[PBE+U] monoclinic Ni2Si2O7 (C2/m, No. 12): lattice constant a = 5.860 Å, b-axis lattice constant = 8.547 Å, c lattice constant = 4.786 Å, β (conventional cell) = 99.90 °
[r²SCAN] pyrochlore Hf2Y2O7 (Fd-3m, No. 227): lattice constant a = 10.44 Å, mass per unit volume = 7.561 g/cc, nearest-neighbor distance averaged over all atoms = 2.113 Å, minimum first-shell distance around O = 2.058 Å, longest center-to-vertex distance in the O coordination polyhedron = 2.259 Å
[PBE] monoclinic GaCa4LiAs4 (Cm, No. 8), ε_[001] = +1.6%, uniaxial: lattice constant a = 15.95 Å, b-axis lattice constant = 4.227 Å, c lattice constant = 7.342 Å, mass per unit volume = 3.601 g/cc, nearest-neighbor distance averaged over all atoms = 2.686 Å, minimum first-shell distance around As = 2.473 Å
[PBE] PtCoSi2 (Pmc21), +2.4% uniaxial strain along [100]: lattice constant a = 3.477 Å, b-axis lattice constant = 5.912 Å, c lattice constant = 5.282 Å, mass per unit volume = 9.488 g/cc, nearest-neighbor distance averaged over all atoms = 2.310 Å, minimum first-shell distance around Co = 2.275 Å
[PBE] HT-clinoenstatite MgSiO3, ε_[001] = -1%, uniaxial: lattice constant a = 10.21 Å, b-axis lattice constant = 8.893 Å, c lattice constant = 5.332 Å, mass per unit volume = 2.982 g/cc, nearest-neighbor distance averaged over all atoms = 1.717 Å, minimum first-shell distance around Si = 1.615 Å; vs experiment: unstrained MgSiO3 (enstatite, Pbca): density 3.2 g/cm³ (approximate value)
[PBE+U] Rb2NaFeF5 (P4/mbm): lattice constant a = 7.288 Å, c lattice constant = 6.706 Å
[r²SCAN] monoclinic Sn2ZrHfS8 (C2/m, No. 12): lattice constant a = 12.80 Å, b-axis lattice constant = 7.344 Å, c lattice constant = 7.339 Å, mass per unit volume = 4.461 g/cc, nearest-neighbor distance averaged over all atoms = 2.552 Å, β (conventional cell) = 124.5 °
[PBE+D3(BJ)] monoclinic ordered As2S1.5Se1.5 (Cm, No. 8): lattice constant a = 13.06 Å, b-axis lattice constant = 3.663 Å, c lattice constant = 9.109 Å, mass per unit volume = 4.849 g/cc, nearest-neighbor distance averaged over all atoms = 2.454 Å, β (conventional cell) = 95.90 °; vs experiment: As2S1.5Se1.5 (amorphous): density 3.92 g/cm³
[PBE] tetragonal VLuNaO4 (I4mm, No. 107): lattice constant a = 3.729 Å, c lattice constant = 11.56 Å, mass per unit volume = 6.468 g/cc, nearest-neighbor distance averaged over all atoms = 1.974 Å
[PBE+D3(BJ)] hexagonal ordered W0.75Mo0.25Se2 (P-6m2, No. 187): lattice constant a = 3.279 Å, c lattice constant = 25.55 Å, mass per unit volume = 8.931 g/cc, nearest-neighbor distance averaged over all atoms = 2.532 Å
[PBEsol] monoclinic Nb2O2F3 (C2/c, No. 15): lattice constant a = 12.93 Å, b-axis lattice constant = 5.160 Å, c lattice constant = 5.693 Å, mass per unit volume = 5.099 g/cc, nearest-neighbor distance averaged over all atoms = 2.007 Å, β (conventional cell) = 109.6 °; vs experiment: b = 5.161 Å (X-ray diffraction, on the paper's own axes)
[PBEsol] rhombohedral ordered CdS0.8Se0.2 (R3m, No. 160): lattice constant a = 4.162 Å, c lattice constant = 51.03 Å, mass per unit volume = 5.007 g/cc, nearest-neighbor distance averaged over all atoms = 2.536 Å
[PBEsol] monoclinic NiPt3GeSi3 (Pm, No. 6), ε_[100] = +1%, uniaxial: lattice constant a = 5.545 Å, b-axis lattice constant = 3.551 Å, c lattice constant = 5.890 Å, mass per unit volume = 11.47 g/cc, nearest-neighbor distance averaged over all atoms = 2.381 Å, minimum first-shell distance around Ge = 2.384 Å
[PBE] orthorhombic AlHf3N (Cmcm, No. 63), under biaxial strain of +1.5% in the (001) plane: lattice constant a = 3.367 Å, b-axis lattice constant = 11.56 Å, c lattice constant = 8.796 Å, mass per unit volume = 11.19 g/cc, nearest-neighbor distance averaged over all atoms = 2.384 Å, minimum first-shell distance around N = 2.258 Å; vs experiment: unstrained AlHf3N (phase not stated): density 11.2 g/cm³ (ceramic)
[PBE+U] orthorhombic NiMnRbF6 (Imma, No. 74): lattice constant a = 7.205 Å, b-axis lattice constant = 7.718 Å, c lattice constant = 10.18 Å
[PBEsol] Te-I, ε_[1-100] = +0.8%, uniaxial: lattice constant a = 4.337 Å, c lattice constant = 5.948 Å, mass per unit volume = 6.592 g/cc, nearest-neighbor distance averaged over all atoms = 2.909 Å, minimum first-shell distance around Te = 2.908 Å, longest center-to-vertex distance in the Te coordination polyhedron = 2.911 Å; vs experiment: unstrained Te (hexagonal (trigonal symmetry), P3121): density 6.24 g/cm³ (298 K); unstrained Te (hexagonal, helical chains, P3121): a = 4.45, c = 5.95 Å (295 K)